Calculated properties

When KCrS2 (R-3m) (no spin) is calculated with r²SCAN, the lattice constant a is 3.498 Å, the lattice constant c is 21.36 Å, the density is 3.417 g/cm³ and the mean distance to the nearest neighbour is 2.551 Å. In the lab, KCrS2 (F5_1, R-3m) shows a = 3.602, c = 21.15 Å.
When ordered Hf0.6Zr0.4N (Immm, orthorhombic) (+1% biaxial strain in the (100) plane) is calculated with r²SCAN, the lattice constant a is 3.188 Å, the lattice constant b is 4.588 Å, the lattice constant c is 16.23 Å, the density is 11.02 g/cm³, the mean distance to the nearest neighbour is 2.259 Å and the shortest distance from N to its first shell of neighbours is 2.238 Å.
We ran PBEsol on Cu3In2AlO6 (C2/m, monoclinic) (+1% uniaxial strain along [100]) and found that its lattice constant a is 11.69 Å, its lattice constant b is 3.127 Å, its lattice constant c is 9.340 Å, its density is 6.035 g/cm³, its mean distance to the nearest neighbour is 1.902 Å and its shortest distance from O to its first shell of neighbours is 1.812 Å.
We ran PBE on YSeH (P-6m2, hexagonal) (+1% biaxial strain in the (0001) plane) and found that its lattice constant a is 3.882 Å, its lattice constant c is 3.902 Å, its density is 5.506 g/cm³, its mean distance to the nearest neighbour is 2.485 Å, its shortest distance from Y to its first shell of neighbours is 2.241 Å and its longest distance from Y to its first shell of neighbours is 2.241 Å. In the lab, unstrained YSeH (P-6m2) shows a = 3.833 Å.
We ran PBE on ordered MgSn0.5Si0.5N2 (I-4, tetragonal) and found that its lattice constant a is 4.742 Å, its lattice constant c is 8.888 Å, its density is 4.178 g/cm³, its mean distance to the nearest neighbour is 1.898 Å, its shortest distance from Mg to its first shell of neighbours is 2.090 Å and its longest distance from Mg to its first shell of neighbours is 2.133 Å.
We ran PBE on GeSi2N4 (Cc, monoclinic) (-1.6% uniaxial strain along [010]) and found that its lattice constant a is 6.638 Å, its lattice constant b is 9.242 Å, its lattice constant c is 5.736 Å, its density is 4.272 g/cm³, its mean distance to the nearest neighbour is 1.759 Å and its shortest distance from Si to its first shell of neighbours is 1.727 Å.
We ran r²SCAN on ZnP4 (P41212) and found that its lattice constant a is 5.013 Å, its lattice constant c is 14.51 Å, its density is 3.447 g/cm³ and its mean distance to the nearest neighbour is 2.244 Å. Experimentally, it has a = 5.015, c = 14.54 Å.
We ran PBEsol on rutile RhO2 and found that its lattice constant a is 4.465 Å, its lattice constant c is 3.079 Å, its density is 7.299 g/cm³, its mean distance to the nearest neighbour is 1.939 Å and its shortest distance from Rh to another atom is 1.939 Å. When it is measured, a = 4.486, c = 3.088 Å (powder) and the density is 7.2 g/cm³ (tetragonal, 298 K).
We ran PBEsol on Pb2TiSnO6 (P4/mmm) (at 12 GPa) and found that its lattice constant a is 5.536 Å, its lattice constant c is 3.933 Å, its density is 9.325 g/cm³, its mean distance to the nearest neighbour is 2.097 Å, its shortest distance from O to its first shell of neighbours is 1.907 Å and its longest distance from O to its first shell of neighbours is 2.007 Å.
We ran PBE on CuInO2 (P4mm, tetragonal) (at 8 GPa) and found that its lattice constant a is 3.926 Å, its lattice constant c is 2.984 Å, its density is 7.594 g/cm³, its mean distance to the nearest neighbour is 2.087 Å and its shortest distance from Cu to another atom is 1.963 Å.
When HfWTi2Si4 (Pm, monoclinic) (+3% biaxial strain in the (010) plane) is calculated with r²SCAN, the lattice constant a is 5.157 Å, the lattice constant b is 3.590 Å, the lattice constant c is 6.699 Å, the density is 7.637 g/cm³, the mean distance to the nearest neighbour is 2.498 Å and the shortest distance from W to its first shell of neighbours is 2.590 Å.
We ran PBEsol on ordered AlP0.5Sb0.5 (R3m, rhombohedral) (Pm order with 50% unlike pairs) and found that its lattice constant a is 4.114 Å, its lattice constant c is 20.13 Å, its density is 3.485 g/cm³ and its mean distance to the nearest neighbour is 2.449 Å.